First-principles data

CdNb₂O₆ (cadmium metaniobate) [C2/m, monoclinic] ((001) biaxial strain, ε = -3.6%) was studied in r²SCAN, where its a-axis lattice constant equals 9.635 Å, its cell parameter along the b axis equals 3.650 Å, its cell length c equals 7.226 Å, its mass per unit volume equals 5.611 g/cm³, its average nearest-neighbor distance equals 1.896 Å and its minimum distance from Cd to its nearest neighbors equals 2.276 Å. Experimentally, unstrained CdNb2O6 (Pbcn) has a density of 5.93 g/cm³ (single crystal, 290 K). Within GGA-PBEsol, RuFe₂ZnC [P4/mmm, tetragonal] (pressurized to 10 GPa) is found to have an a-axis lattice constant of 3.709 Å, a cell length c of 3.923 Å, a mass per unit volume of 8.930 g/cm³, an average nearest-neighbor distance of 2.029 Å, a minimum distance from C to its nearest neighbors of 1.854 Å and a longest C bond length in the first coordination shell of 1.961 Å. InMnGaCl₆ [P312, trigonal] (in the ferromagnetic phase) was studied in GGA-PBEsol, where its a-axis lattice constant equals 6.333 Å, its cell length c equals 6.858 Å, its mass per unit volume equals 3.152 g/cm³ and its average nearest-neighbor distance equals 2.476 Å. NbCoGe [Pnma] (+1.5% uniaxial strain along [001]) was studied in r²SCAN, where its a-axis lattice constant equals 6.295 Å, its cell parameter along the b axis equals 3.702 Å, its cell length c equals 7.204 Å, its mass per unit volume equals 8.880 g/cm³, its average nearest-neighbor distance equals 2.442 Å and its minimum distance from Co to its nearest neighbors equals 2.337 Å. NbS₂ (niobium(IV) sulfide) [R3m, rhombohedral] was studied in r2SCAN+D3(BJ), where its a-axis lattice constant equals 3.347 Å, its cell length c equals 35.39 Å, its mass per unit volume equals 4.555 g/cm³, its average nearest-neighbor distance equals 2.469 Å and its minimum distance from Nb to any other atom equals 2.466 Å. In the lab, NbS2 (phase not stated) shows a density of 4.4 g/cm³. Within r²SCAN, Pb₂Zn₂SeTe₃ [P-4m2, tetragonal] (pressurized to 6 GPa) is found to have an a-axis lattice constant of 4.087 Å, a cell length c of 14.45 Å, a mass per unit volume of 6.928 g/cm³, an average nearest-neighbor distance of 2.670 Å, a minimum distance from Te to its nearest neighbors of 2.554 Å and a longest Te bond length in the first coordination shell of 2.997 Å. Within HSE, CuAgGa₄As₂Te₄ [C222, orthorhombic] (pressurized to 2 GPa) is found to have an a-axis lattice constant of 5.859 Å, a cell parameter along the b axis of 18.23 Å, a cell length c of 5.859 Å, a mass per unit volume of 5.895 g/cm³, an average nearest-neighbor distance of 2.527 Å and a minimum distance from Ga to its nearest neighbors of 2.467 Å. Within r²SCAN, Ta₂AlC MAX phase (pressurized to 5 GPa) is found to have an a-axis lattice constant of 3.052 Å, a cell length c of 13.82 Å, a mass per unit volume of 11.94 g/cm³, an average nearest-neighbor distance of 2.328 Å, a minimum distance from C to its nearest neighbors of 2.166 Å and a longest C bond length in the first coordination shell of 2.166 Å. When Ta2AlC (P63/mmc) at ambient pressure is measured, a = 3.079, c = 13.854 Å (polycrystal, experiment) and the density is 11.82 g/cm³ (theoretical density from lattice parameters). B19 MoRh ([100] axis strained uniaxially by -1.2%) was studied in r²SCAN, where its a-axis lattice constant equals 4.355 Å, its cell parameter along the b axis equals 2.745 Å, its cell length c equals 4.836 Å, its mass per unit volume equals 11.43 g/cm³, its average nearest-neighbor distance equals 2.681 Å and its minimum distance from Mo to its nearest neighbors equals 2.681 Å. Ag₂PdO₂ [Immm, orthorhombic] ((010) biaxial strain, ε = +1%) was studied in r²SCAN, where its a-axis lattice constant equals 3.044 Å, its cell parameter along the b axis equals 4.522 Å, its cell length c equals 10.04 Å, its mass per unit volume equals 8.513 g/cm³, its average nearest-neighbor distance equals 2.136 Å and its minimum distance from Ag to its nearest neighbors equals 2.262 Å. When Ag2PdO2 (Immm) is measured, a = 3.008, b = 4.555, c = 9.898 Å (diffraction, on the paper's own axes). Fe₂Pt₂PdNi₂ [C2/m, monoclinic] was studied in GGA-PBEsol, where its a-axis lattice constant equals 8.187 Å, its cell parameter along the b axis equals 3.735 Å, its cell length c equals 5.911 Å, its mass per unit volume equals 13.49 g/cm³, its average nearest-neighbor distance equals 2.554 Å and its conventional-cell β equals 98.91 °. MgCuP [P4/nmm, tetragonal] was studied in r²SCAN, where its a-axis lattice constant equals 3.827 Å, its cell length c equals 6.130 Å, its mass per unit volume equals 4.395 g/cm³ and its average nearest-neighbor distance equals 2.486 Å. Fe₃CoPd₂Ni₆ [P4mm, tetragonal] was studied in r²SCAN, where its a-axis lattice constant equals 3.628 Å, its cell length c equals 10.67 Å, its mass per unit volume equals 9.358 g/cm³, its average nearest-neighbor distance equals 2.493 Å, its minimum distance from Pd to its nearest neighbors equals 2.566 Å and its longest Pd bond length in the first coordination shell equals 2.674 Å. Zr₄V₅ [I4/mmm, tetragonal] (spin polarisation off) was studied in GGA-PBEsol, where its a-axis lattice constant equals 9.865 Å, its cell length c equals 3.120 Å, its mass per unit volume equals 6.776 g/cm³ and its average nearest-neighbor distance equals 2.647 Å. FeNiAs [P-62m, hexagonal] was studied in GGA-PBEsol (remark: not the ground state), where its a-axis lattice constant equals 5.955 Å, its cell length c equals 3.492 Å, its mass per unit volume equals 8.800 g/cm³ and its average nearest-neighbor distance equals 2.313 Å. Within r²SCAN, Rb₂UO₄ (rubidium monouranate) [I4/mmm, tetragonal] is found to have an a-axis lattice constant of 4.363 Å, a cell length c of 13.94 Å, a mass per unit volume of 5.918 g/cm³ and an average nearest-neighbor distance of 2.280 Å. As measured, it has a = 4.345, c = 13.85 Å (tetragonal).